Computed values

When ScTaTi2P2 (space group I4mm) is calculated with r2SCAN, the near-Fermi-level density of states (DOS, window half-width ≈ 0.2 eV) is 0.416 states/eV per atom, the direction-averaged ωp is 3.085 eV, the basal-plane Drude plasma energy ħω_p is 3.691 eV, the ωp ∥ c is 1.137 eV, the bulk resistivity × MFP, directional mean is 20.96 10⁻¹⁶ Ω m² and the in-plane ρ0 × λ (⊥ c) is 14.89 10⁻¹⁶ Ω m².
When Rh2CaO6 (space group P-31m, No. 162) is calculated with LDA, the near-Fermi-level density of states (DOS, window half-width ≈ 0.2 eV) is 0.919 states/eV per atom, the spin polarization near the Fermi level is 28.68 % and the max. atomic spin moment ms is 0.426 μB.
When VMo3 (space group P4/mmm) is calculated with r2SCAN, the near-Fermi-level density of states (DOS, window half-width ≈ 0.2 eV) is 0.465 states/eV per atom, the average band velocity magnitude at EF is 7.079 10⁵ m/s, the direction-averaged ωp is 7.290 eV, the basal-plane Drude plasma energy ħω_p is 7.305 eV, the ωp ∥ c is 7.259 eV and the bulk resistivity × MFP, directional mean is 8.114 10⁻¹⁶ Ω m².
When Ga2AuAg3La2Mg2 (space group C2, No. 5) is calculated with HSE06, the near-Fermi-level density of states (DOS, window half-width ≈ 0.2 eV) is 0.521 states/eV per atom.
We ran HSE06 on SnCoSi (space group P21/m, No. 11) and found that its near-Fermi-level density of states (DOS, window half-width ≈ 0.2 eV) is 0.220 states/eV per atom.
We ran LAK on L12 PtMn3 (space group Pm-3m, No. 221) (-1.2% uniaxial deformation along [110]) and found that its near-Fermi-level density of states (DOS, window half-width ≈ 0.2 eV) is 0.635 states/eV per atom, its average band velocity magnitude at EF is 3.737 10⁵ m/s, its spin polarization near the Fermi level is -51.20 % and its max. atomic spin moment ms is 3.969 μB. When unstrained PtMn3 (cubic, Pm-3m) is measured, the ordered moment is 3 μB (for Mn, 77 K).
We ran WC on PdSc2Si2 (space group P4/mbm, No. 127) and found that its near-Fermi-level density of states (DOS, window half-width ≈ 0.2 eV) is 0.570 states/eV per atom.
When SnAl5 (space group Cmmm, No. 65) is calculated with r2SCAN, the near-Fermi-level density of states (DOS, window half-width ≈ 0.2 eV) is 0.382 states/eV per atom.
We ran HSE06 on SnGdN (space group P4/nmm, No. 129) and found that its near-Fermi-level density of states (DOS, window half-width ≈ 0.2 eV) is 0.369 states/eV per atom, its spin polarization near the Fermi level is 40.13 % and its max. atomic spin moment ms is 6.931 μB.
When Pd2LaSrAs2 (space group P-3m1, No. 164) is calculated with SCAN, the near-Fermi-level density of states (DOS, window half-width ≈ 0.2 eV) is 0.236 states/eV per atom.
We ran r2SCAN on SnGaCu2Sr (space group Imm2, No. 44) (keeping the SrAg2GaSn lattice) and found that its near-Fermi-level density of states (DOS, window half-width ≈ 0.2 eV) is 0.498 states/eV per atom.
When CaY3 (space group P-6m2) is calculated with r2SCAN, the near-Fermi-level density of states (DOS, window half-width ≈ 0.2 eV) is 1.697 states/eV per atom, the average band velocity magnitude at EF is 1.347 10⁵ m/s, the direction-averaged ωp is 1.533 eV, the basal-plane Drude plasma energy ħω_p is 1.761 eV, the ωp ∥ c is 0.924 eV and the bulk resistivity × MFP, directional mean is 37.94 10⁻¹⁶ Ω m².
When antiperovskite PdCo3N is calculated with PBEsol+SOC, the near-Fermi-level density of states (DOS, window half-width ≈ 0.2 eV) is 1.064 states/eV per atom, the max. atomic spin moment ms is 1.566 μB and the largest magnitude of the atomic orbital moment μL is 0.083 μB. Experimentally, PdCo3N (Pm-3m) has an ordered moment of 1.2 μB (film, for Co, magnetometry).
When Cu2NiFe (space group I-4m2, No. 119) is calculated with LAK, the near-Fermi-level density of states (DOS, window half-width ≈ 0.2 eV) is 0.523 states/eV per atom, the average band velocity magnitude at EF is 3.926 10⁵ m/s, the spin polarization near the Fermi level is -50.09 % and the max. atomic spin moment ms is 3.269 μB.
When NbHfC2 (space group Pmmn, No. 59) is calculated with LDA, the near-Fermi-level density of states (DOS, window half-width ≈ 0.2 eV) is 0.314 states/eV per atom.
We ran r2SCAN on HfC2 (space group P6/mmm) (on the lattice of HfB2) and found that its near-Fermi-level density of states (DOS, window half-width ≈ 0.2 eV) is 0.293 states/eV per atom and its average band velocity magnitude at EF is 8.555 10⁵ m/s.
We ran r2SCAN+SOC on ZnSnBaSb2 (space group Cmc21, No. 36) (external pressure of 1 GPa) and found that its near-Fermi-level density of states (DOS, window half-width ≈ 0.2 eV) is 0.094 states/eV per atom.
We ran r2SCAN on MgRh5 (space group R32) (at 12 GPa) and found that its near-Fermi-level density of states (DOS, window half-width ≈ 0.2 eV) is 1.286 states/eV per atom.
We ran LDA on hcp cadmium (remark: doubtful: it relaxed to a cell whose proportions differ from the given one's by over 8%) and found that its near-Fermi-level density of states (DOS, window half-width ≈ 0.2 eV) is 0.254 states/eV per atom, its average band velocity magnitude at EF is 12.30 10⁵ m/s, its direction-averaged ωp is 8.120 eV, its basal-plane Drude plasma energy ħω_p is 7.512 eV, its ωp ∥ c is 9.216 eV and its bulk resistivity × MFP, directional mean is 11.00 10⁻¹⁶ Ω m².
We ran PBEsol on Sc3La (space group P-6m2, No. 187) and found that its near-Fermi-level density of states (DOS, window half-width ≈ 0.2 eV) is 1.738 states/eV per atom, its average band velocity magnitude at EF is 1.942 10⁵ m/s, its Hill shear modulus is 22.53 GPa, its Young's modulus (Voigt–Reuss–Hill average) is 58.27 GPa, its elastic stiffness c11 is 77.99 GPa and its elastic stiffness c12 is 35.21 GPa.
When Ga2At3 (space group I41/amd, No. 141) is calculated with LDA (remark: doubtful: the k-mesh, or the interpolation on it, may be too coarse), the near-Fermi-level density of states (DOS, window half-width ≈ 0.2 eV) is 0.148 states/eV per atom.
When Os2O5 (space group C2/m) is calculated with PBEsol, the near-Fermi-level density of states (DOS, window half-width ≈ 0.2 eV) is 0.354 states/eV per atom.
When Pt2TaMg (space group Pmm2, No. 25) is calculated with r2SCAN, the near-Fermi-level density of states (DOS, window half-width ≈ 0.2 eV) is 0.513 states/eV per atom, the average band velocity magnitude at EF is 5.500 10⁵ m/s, the direction-averaged ωp is 5.458 eV and the bulk resistivity × MFP, directional mean is 10.12 10⁻¹⁶ Ω m².
When CuGe2P3 (space group Imm2) (on the lattice of CuGe2As3) is calculated with LDA, the near-Fermi-level density of states (DOS, window half-width ≈ 0.2 eV) is 0.107 states/eV per atom.
We ran HSE06 on BiZrLi (space group P4/nmm, No. 129) and found that its near-Fermi-level density of states (DOS, window half-width ≈ 0.2 eV) is 0.579 states/eV per atom, its Hill shear modulus is 12.66 GPa, its Young's modulus (Voigt–Reuss–Hill average) is 34.17 GPa, its elastic stiffness c11 is 74.45 GPa, its elastic stiffness c12 is 23.11 GPa and its elastic stiffness c13 is 18.37 GPa.
We ran LDA on GaSr2O4 (space group I4/mmm, No. 139) (keeping the Sr2AlO4 lattice) (remark: doubtful: the average over energy may be far from the value at the Fermi level itself, and can even change the other way) and found that its near-Fermi-level density of states (DOS, window half-width ≈ 0.2 eV) is 1.294 states/eV per atom.
We ran rev-vdW-DF2 on GaAu (space group P21/m, No. 11) (keeping the AuSn lattice) and found that its near-Fermi-level density of states (DOS, window half-width ≈ 0.2 eV) is 0.343 states/eV per atom and its average band velocity magnitude at EF is 9.082 10⁵ m/s.
When ordered Zr1.5Ti1.5Te2 (space group Amm2, No. 38) is calculated with r2SCAN+rVV10 (remark: doubtful), the near-Fermi-level density of states (DOS, window half-width ≈ 0.2 eV) is 0.457 states/eV per atom.
When ordered ScW0.5Mo0.5 (space group P4mm, No. 99) is calculated with r2SCAN, the near-Fermi-level density of states (DOS, window half-width ≈ 0.2 eV) is 0.716 states/eV per atom, the average band velocity magnitude at EF is 3.465 10⁵ m/s, the direction-averaged ωp is 3.670 eV, the basal-plane Drude plasma energy ħω_p is 4.140 eV, the ωp ∥ c is 2.473 eV and the bulk resistivity × MFP, directional mean is 15.20 10⁻¹⁶ Ω m².
When Sb3GaP4 (space group Pm, No. 6) is calculated with LDA, the near-Fermi-level density of states (DOS, window half-width ≈ 0.2 eV) is 0.285 states/eV per atom.
When HfCuSiP (space group P4/nmm) is calculated with r2SCAN+rVV10, the near-Fermi-level density of states (DOS, window half-width ≈ 0.2 eV) is 0.154 states/eV per atom.
When CoMoNb2 (space group P4/mmm, No. 123) is calculated with r2SCAN, the near-Fermi-level density of states (DOS, window half-width ≈ 0.2 eV) is 0.583 states/eV per atom, the average band velocity magnitude at EF is 3.909 10⁵ m/s, the spin polarization near the Fermi level is 51.34 % and the max. atomic spin moment ms is 1.598 μB.